| crystal | space group | method | result | experimental value |
|---|---|---|---|---|
| double perovskite Ba<sub>2</sub>YbTaO<sub>6</sub> | - | PBE+D3 | spin contribution to the Yb magnetic moment 0.84 μ_B | - |
| spinel Yb<sub>2</sub>CdS<sub>4</sub> | - | BEEF-vdW | spin contribution to the Yb magnetic moment 0.45 μ_B | - |
| monoclinic LiYbW<sub>2</sub>O<sub>8</sub> | P2/c | B3LYP | spin contribution to the Yb magnetic moment 0.98 μ_B | - |
| monoclinic K<sub>6</sub>Yb<sub>3</sub>P<sub>5</sub>S<sub>20</sub> | C2/c | DFT (PBE) | spin contribution to the Yb magnetic moment 0.58 μ_B | - |
| monoclinic KYbSiS<sub>4</sub> | P2<sub>1</sub> | DFT (PBE) | spin contribution to the Yb magnetic moment 0.57 μ_B | - |
| Yb-211 (BaYb<sub>2</sub>CuO<sub>5</sub>) | - | DFT-LDA | spin contribution to the Yb magnetic moment 0.66 μ_B; spin contribution to the Cu magnetic moment 0.10 μ_B | - |
| orthoferrite ytterbium ferrite | - | r²SCAN+D4 | spin contribution to the Yb magnetic moment 0.90 μ_B; spin contribution to the Fe magnetic moment 3.76 μ_B | - |
| cubic ytterbium titanate (Yb<sub>2</sub>Ti<sub>2</sub>O<sub>7</sub>) | Fd-3m | r2SCAN meta-GGA | spin contribution to the Yb magnetic moment 0.89 μ_B | ordered moment = 0.95 μB (for Yb, at 0.06 K, by neutron diffraction, on a powder) |
| double perovskite Sr<sub>2</sub>YbNbO<sub>6</sub> | - | HSE06 hybrid DFT | spin contribution to the Yb magnetic moment 0.98 μ_B | - |
| hexagonal YbAgGe | P-62m | B3LYP | spin contribution to the Yb magnetic moment 0.00 μ_B | ordered moment = 1.62 μB (for Yb, neutron diffraction) |
| monoclinic potassium ytterbium tungstate | - | optB88-vdW | spin contribution to the Yb magnetic moment 0.84 μ_B | - |
| YbPO4 | I41/amd | HSE06 hybrid DFT | spin contribution to the Yb magnetic moment 0.99 μ_B | - |
| triclinic NaYbP<sub>2</sub>S<sub>6</sub> | P-1 | r²SCANh | spin contribution to the Yb magnetic moment 0.89 μ_B | - |
| YbFe2O4 | R-3m | optB88-vdW | spin contribution to the Yb magnetic moment 0.49 μ_B; spin contribution to the Fe magnetic moment 3.30 μ_B; spin contribution to the O magnetic moment 0.17 μ_B | - |
| YbP | Fm-3m | DFT (PBE) | spin contribution to the Yb magnetic moment 0.00 μ_B | ordered moment = 0.79 μB (for Yb) |
| tetragonal ytterbium orthovanadate (YbVO<sub>4</sub>) | I4<sub>1</sub>/amd | PBE+D3 | spin contribution to the Yb magnetic moment 0.84 μ_B | - |
| rhombohedral NaYbS<sub>2</sub> | R-3m | DFT-LDA | spin contribution to the Yb magnetic moment 0.47 μ_B | - |
| NaCl-type ytterbium arsenide | - | revPBE | spin contribution to the Yb magnetic moment 0.00 μ_B | ordered moment = 0.82 μB (for Yb) |